DFT results

| Crystal | Symmetry | experimental value | Functional | Cell volume per atom [A^3/atom] |
|---|---|---|---|---|
| Sc3C4 | Immm | - | r2SCAN | 12.1 |
| TiGeSi | Cmcm | - | r2SCAN | 15.2 |
| PbSnGe2Te4 | Cm | - | HSE06 | 30.8 |
| Sn4Si2TeSeS6 | P1 | - | r²SCAN+rVV10 | 26.1 |
| LuCuO3 | Pbcm | - | r²SCAN+U | 11.6 |
| NaMnSe2 | R-3m | - | r2SCAN | 21.4 |
| germanium dibromide | P2_1/m | GeBr2 (P21/c): volume 30.49 Å³/atom (diffraction) | r²SCAN+rVV10 | 34.3 |
| monoclinic copper germanium sulfide | - | - | r2SCAN | 18.3 |